Computed values

tetragonal TiRhNi₂ (I4/mmm), at a pressure of 4.5 GPa
functional: r²SCAN+SOC
net magnetization: 0.26 Bohr magnetons per atom

trigonal InGaN₂ (P3m1), at a pressure of 6 GPa
functional: r²SCAN
volumetric strain: -3.444 %

Zn6S5Se (C2/m)
functional: PBEsol
atomic volume: 16.2 Å^3/atom

monoclinic bismuth tetroxide (C2/c), under uniaxial strain of -2.4% in the [100] direction, other dimensions fixed
functional: r²SCAN
calculated smallest valence-to-conduction band gap at the same k-point: 1.832 eV
expt.: unstrained BiO2 (C2/c): band gap 2.0 eV (powder)